Computed values

- rubidium yttrium sulfide RbYS$_{2}$ (R$\bar{3}$m): HSE06@PBE calculated band gap 3.31 eV [experimental value: RbYS2 (R-3m): band gap 4.04 eV (doped, band edge in photoluminescence excitation)]
- orthorhombic silicon disulfide (Ibam), +2.4% (100) biaxial strain: HSE06@PBE calculated band gap 3.71 eV
- ordered InP$_{0.75}$Sb$_{0.25}$ (P$\bar{4}$3m): PBE0 calculated band gap 1.22 eV
- indium (I4/mmm), +1% (001) biaxial strain: LDA calculated band gap 0.00 eV [experimental value: unstrained In (I4/mmm): band gap 0 eV (a metal, no gap)]